C8H6ClN3O2S4 (P-1): calculated and measured properties

Volume. Calculations give 13.17 Å³/atom with r2SCAN+rVV10. Experiment gives 13.89 Å³/atom (293 K, diffraction).